As measured, BN (hexagonal (h-BN), P63/mmc) has a smallest direct gap of 6.45 eV (film, doped, 300 K, photocurrent excitation spectroscopy).
Q: What does PBE0 give for BN [F-43m] (at 4.5 GPa)?
A: The calculated minimum direct band gap is 11.36 eV.

Task: estimate the HSE06@PBE result for BaSrZr<sub>2</sub>O<sub>6</sub> [No. 225].
Answer: calculated E<sub>g</sub> 5.14 eV

Task: estimate the r²SCAN+rVV10 result for SnCdO<sub>2</sub> [No. 99].
Answer: ρ 6.589 g/cc, mean nearest-neighbour distance 2.178 Å, length of lattice vector a 3.872 Å, lattice parameter c 4.423 Å and average of the 4 shortest interatomic distances from the Cd site 2.221 Å

Q: What does r2SCAN give for YInAl<sub>2</sub>O<sub>6</sub> [No. 164]?
A: The m<sub>h</sub>* (harmonic average over directions) is 1.668 m₀.

Experimentally, Li3Au (Fm-3m) has a volume of 15.64 Å³/atom (diffraction).
Q: What does PET-OMAD-S (machine-learned potential) give for Li<sub>3</sub>Au [No. 225]?
A: The atomic volume is 15.0 Å3/atom.

Task: estimate the PBE result for TiGeO<sub>4</sub> [No. 65] (fixed SnGeO<sub>4</sub> cell).
Answer: θ<sub>D</sub> from the mean sound velocity 654.9 K

Task: estimate the MACE-MPA-0+D3(BJ) (machine-learned potential) result for Ba<sub>2</sub>ZrPbO<sub>6</sub> [No. 123].
Answer: arithmetic mean of the Voigt and Reuss shear moduli 70.72 GPa, Young's modulus (Voigt–Reuss–Hill average) 179.9 GPa, C<sub>11</sub> 225.3 GPa, C<sub>12</sub> 97.65 GPa, C<sub>13</sub> 72.59 GPa and C<sub>33</sub> 248.6 GPa

Q: What does PBE give for Ge<sub>3</sub>Si<sub>7</sub> [No. 8] (under biaxial strain of -1% in the (100) plane)?
A: The m<sub>h</sub>* (harmonic average over directions) is 0.179 m₀, the total energy per atom referenced to zero strain is 2.523 meV/atom and the average in-plane stress (σ<sub>xx</sub> + σ<sub>yy</sub>)/2 (tensile > 0) is -1.885 GPa.

Q: What does PBEsol give for a sheet of HfZrTaSe6 (+0.75% biaxial strain in its plane)?
A: The average DOS within approximately ±0.2 eV of the Fermi level is 0.326 states/eV per atom, the total energy per atom referenced to zero strain is 1.206 meV/atom and the average in-plane stress σ<sub>2D</sub> (+ tensile, − compressive) is 0.647 N/m.

Q: What does r²SCAN+D3(BJ) give for Ga<sub>3</sub>AlN<sub>4</sub> [No. 166] (under biaxial strain of +1.5% in the (0001) plane)?
A: The m<sub>h</sub>* (harmonic average over directions) is 0.715 m₀.

Task: estimate the rigid-ion Morse (force field) result for SnSi<sub>2</sub>O<sub>6</sub> [No. 5] (under biaxial strain of +1.5% in the (001) plane).
Answer: total energy per atom referenced to zero strain 1.176 meV/atom and average in-plane stress (σ<sub>xx</sub> + σ<sub>yy</sub>)/2 (tensile > 0) 0.846 GPa

Task: estimate the SevenNet-l3i5+D3(BJ) (machine-learned potential) result for Hf<sub>2</sub>SnSiO<sub>8</sub> [No. 119].
Answer: lowest q = 0 optical phonon frequency ν<sub>opt</sub> (minus sign if imaginary) 69.78 1/cm

Q: What does MACE-MPA-0 (machine-learned potential) give for Cd<sub>5</sub>S<sub>2</sub>Se<sub>3</sub> [No. 12] ([100], [010] shear strain component = +4.5%)?
A: The total energy per atom referenced to zero strain is 4.060 meV/atom and the shear stress component is 1.266 GPa.

Q: What does SCAN give for Cs<sub>4</sub>Ge<sub>3</sub>S<sub>3</sub> [No. 42] (fixed Cs<sub>4</sub>Si<sub>3</sub>S<sub>3</sub> cell) (remark: doubtful)?
A: The average DOS within approximately ±0.2 eV of the Fermi level is 0.263 states/eV per atom.

Task: estimate the rigid-ion Morse (force field) result for Ba3SnTi2O9 [P4/mmm].
Answer: arithmetic mean of the Voigt and Reuss shear moduli 90.74 GPa, Young's modulus (Voigt–Reuss–Hill average) 228.8 GPa, C<sub>11</sub> 240.1 GPa, C<sub>12</sub> 115.4 GPa, C<sub>13</sub> 119.2 GPa and C<sub>33</sub> 246.1 GPa

Task: estimate the SevenNet-0 (machine-learned potential) result for TiZrCN [No. 123] (uniaxially strained by +3% along [100], zero transverse strain).
Answer: lowest q = 0 optical phonon frequency ν<sub>opt</sub> (minus sign if imaginary) 126.5 1/cm

Task: estimate the PBEsol result for TaNbAs2 [Imm2] (+1.6% biaxial strain in the (100) plane).
Answer: total energy per atom referenced to zero strain 6.792 meV/atom and average in-plane stress (σ<sub>xx</sub> + σ<sub>yy</sub>)/2 (tensile > 0) 4.186 GPa

Task: estimate the AM05 result for RuPdGe [No. 129] (under biaxial strain of -1.5% in the (001) plane).
Answer: magnetization M 0.00 μ_B/atom

Task: estimate the EAM (force field) result for hexagonal close-packed Zr (under biaxial strain of +2% in the (10-10) plane).
Answer: total energy per atom referenced to zero strain 8.758 meV/atom and average in-plane stress (σ<sub>xx</sub> + σ<sub>yy</sub>)/2 (tensile > 0) 2.988 GPa

Task: estimate the SevenNet-0 (machine-learned potential) result for Sr<sub>2</sub>CrPbO<sub>6</sub> [No. 225].
Answer: atomic volume 13.6 Å3/atom

Q: What does PBE give for CdMn<sub>2</sub>SnO<sub>6</sub> [No. 146]?
A: The maximum atom-resolved spin moment is 3.925 μ_B.

As measured, unstrained ZrV2 (Fd-3m) has a volume of 17.23 Å³/atom (diffraction).
Task: estimate the r²SCAN+rVV10 result for C15 ZrV2 [Fd-3m] (-2.4% biaxial strain in the (001) plane).
Answer: atomic volume 16.3 Å3/atom

Task: estimate the r2SCAN result for LuIn<sub>3</sub> [No. 221] (under biaxial strain of -3.6% in the (001) plane) (remark: doubtful).
Answer: mean Fermi velocity ⟨v<sub>F</sub>⟩ 6.986 10⁵ m/s

Q: What does r²SCAN+rVV10 give for TiMoN2 [P-3m1] (remark: doubtful: it includes the strain energy of another functional's geometry)?
A: The E<sub>f</sub> is -1.21 eV per atom.